r²SCAN gives sinoite (disilicon dinitride oxide) a lowest ω_opt(Γ) (< 0 if imaginary) of 184.9 cm-1.
GFN1-xTB (tight binding) predicts that rutile TiO2 (space group P42/mnm) (+1.5% uniaxial strain along [110]) has a cell volume per atom of 9.4 Å^3/atom. Experiment gives unstrained TiO2 (P42/mnm) a volume of 10.40 Å³/atom (diffraction).
GGA-PBEsol gives GeAl2O4 (space group Fd-3m) a formation energy from the elements of -2.37 eV per atom.
GGA-PBE gives CuLi2F3 (space group I4/mmm) a formation energy from the elements of -2.17 eV per atom.
GGA-PBEsol predicts that Ga3ScO6 (space group Cm) has a cell volume per atom of 11.2 Å^3/atom.
PET-OMat-S (machine-learned potential) gives Ti2RuNiSi2 (space group P21/m) (remark: without LO-TO splitting) a highest optical phonon frequency at Γ of 417 cm-1.
SevenNet-0 (machine-learned potential) predicts that K3Ag3P2 (space group Pmmm) has a lowest ω_opt(Γ) (< 0 if imaginary) of -100.5 cm-1.
r²SCAN+rVV10 predicts that dipalladium silicide (space group Pnnm) (at 10 GPa) has an electronic density of states near the Fermi level (within about 0.4 eV) of 0.400 states/eV per atom.
SevenNet-l3i5 (machine-learned potential) gives SrNb2C2 (space group P2/m) a cell volume per atom of 17.9 Å^3/atom.
MACE-MPA-0+D3(BJ) (machine-learned potential) gives zirconium silicon sulfide (space group P4/nmm) (+2.4% biaxial strain in the (001) plane, other dimensions held) (remark: without LO-TO splitting) a highest optical phonon frequency at Γ of 322 cm-1. When unstrained ZrSiS (tetragonal PbFCl-type, P4/nmm) is measured, the highest zone-centre phonon is 347 cm⁻¹ (single crystal, 300 K, Raman spectroscopy).
PBE+D3 gives Cs2AgSbI6 (space group P4/mmm) (-2.25% uniaxial strain along [110]) a calculated energy band gap of 0.00 eV.
GGA-PBEsol gives Au2Ag2In (space group P3m1) an electronic density of states near the Fermi level (within about 0.2 eV) of 0.292 states/eV per atom.